Computed values

Within PBE, Zr8FeCo3 [#21] is found to have a largest spin moment on one atom of 0.000 μB.
HfNb2CN2 [P3m1] was studied in r²SCAN, where its formation energy equals -1.20 eV per atom.
Within PBEsol, Al3PAsSb [#8] is found to have a lattice constant a of 13.52 Å, a lattice constant b of 4.079 Å, a lattice constant c of 5.760 Å, a density of 3.566 g/cm³, a mean distance to the nearest neighbour of 2.437 Å and a β of the conventional cell of 115.2 °.
HfSiC2 [P63mc] (+1% biaxial strain in the (10-10) plane) was studied in HSE06@PBE, where its calculated smallest direct gap equals 1.739 eV.
Within GLLB-SC, GaAlS3 [#9] (-0.75% biaxial strain in the (001) plane) (remark: doubtful) is found to have a hole mass (harmonic mean over directions) of 1.113 m_e.
A 2D sheet of Ge2S2TeSe (+0.8% biaxial strain in its plane) was studied in r²SCAN, where its density of states within about 0.2 eV of the Fermi level equals 0.277 states/eV per atom.
PdSnSb2 [R3m] (on the lattice of NiSnSb2) was studied in PBEsol, where its calculated band gap equals 0.00 eV.
Zn7S4Se3 [#160] was studied in PBE, where its hole mass (harmonic mean over directions) equals 0.371 m_e.
Within r²SCAN, HfZrMo2O8 [#21] is found to have a density of states within about 0.4 eV of the Fermi level of 0.248 states/eV per atom, a spin polarisation near the Fermi level of 94.11 % and a largest spin moment on one atom of 1.818 μB.
Within PBE, HfTi3NbN5 [#160] (+0.5% biaxial strain in the (0001) plane) is found to have a lattice constant a of 3.089 Å, a lattice constant c of 37.52 Å, a density of 7.790 g/cm³, a mean distance to the nearest neighbour of 2.162 Å, a shortest distance from Hf to its first shell of neighbours of 2.216 Å and a longest distance from Hf to its first shell of neighbours of 2.222 Å.
Within PBE+D3(BJ), Al4N3P [#156] (remark: doubtful) is found to have a density of states within about 0.4 eV of the Fermi level of 0.372 states/eV per atom.
Within PBEsol, a 2D sheet of indium(II) sulfide is found to have an ionization potential of 6.41 eV.
Within r2SCAN+rVV10, GaSe [P-6m2] is found to have a volume of 24.5 Å³ per atom. As measured, GaSe (P-6m2) has a volume of 24.14 Å³/atom (diffraction).
HfTiN2 [P-6m2] (-3% biaxial strain in the (11-20) plane) was studied in LDA (remark: doubtful), where its mean Fermi velocity equals 4.486 10⁵ m/s.
Within SevenNet-0 (machine-learned potential), SiGe9 [#160] (remark: without LO-TO splitting) is found to have a highest zone-center phonon frequency of 315 cm⁻¹.
Within r²SCAN, HfNiGe [F-43m] is found to have a formation energy of -0.81 eV per atom.